* (11-20)-oriented hexagonal manganese antimonide surface, d_slab = 4.1 Å: DFT (PBE) surface energy γ 0.7 J/m²
* Cd2PS6Sb, neutral vacancy on the S sublattice (3-fold site) in a sheet, 30 atoms per supercell: DFT (PBEsol) (remark: doubtful) EA 4.5 eV
* monoclinic Hf4N6TiZr (Cm, no. 8): r2SCAN meta-GGA density of states within about 0.4 eV of the Fermi energy 0.338 states/eV per atom
* (001)-oriented tetragonal AgCu surface (P4/nmm, no. 129), d_slab = 14.3 Å: EAM (force field) surface energy γ 0.9 J/m²
* tetragonal Cu2KMo2N4Na (P-42m, no. 111): PET-OMAD-S (machine-learned potential) ΔE_mix vs. P-4m2 KCuMoN2 and P-4m2 NaCuMoN2 11.97 meV atom⁻¹
* Na2TaNbO6 (R3): WC E_form -2.6 eV/atom
* wurtzite copper iodide (P6_3mc, no. 186), Mn replacing Cu, 1-in-18 replacement: DFT (PBEsol) substitution energy E_sub 1.5 eV
* GeSSe (P3m1): r²SCAN+D3(BJ) E_form -0.2 eV/atom
* tetragonal FeNiPt2 (P4/mmm, no. 123), Mn replacing Fe, 12.5% Mn substitution: DFT (PBE) density of states within about 0.4 eV of the Fermi energy 0.901 states/eV per atom, spin polarisation in the vicinity of the Fermi level -41.63 %, total spin moment ms of the cell 38.4 μB, largest single-site spin moment (m_max) 3.708 μB
* Zn3SO2 (Cmc21), (110) surface, 10.2 Å film: MACE-MPA-0 (machine-learned potential) surface energy γ 0.5 J/m²
* bismuth oxide bromide, freestanding sheet: r2SCAN meta-GGA EA 4.7 eV
* (11-20)-oriented trigonal CdMgS4Zn2 surface (P3m1, no. 156), d_slab = 3.9 Å: revPBE (remark: doubtful: it includes the strain energy of another functional's geometry) surface energy γ 0.3 J/m²
* (11-20)-oriented rhombohedral AsIn5P2Sb2 surface (R3m, no. 160), d_slab = 8.7 Å: DFT (PBEsol) EA 4.0 eV
* orthorhombic ordered Sn0.25Si0.75 (Pmma, no. 51): DFT-LDA volume per atom 22 A^3/atom
* (11-20)-oriented alpha-germanium monotelluride surface, d_slab = 12.7 Å: DFT (PBE) computed bandgap energy 0.7 eV; vs experimental value: bulk GeTe (distorted rock salt, R3m): band gap 0.6 eV
* orthorhombic strontium plumbate (Cmcm, no. 63): DFT (PBE) volume per atom 15 A^3/atom; vs experimental value: SrPbO3 (Pnma): volume 14.54 Å³/atom (diffraction)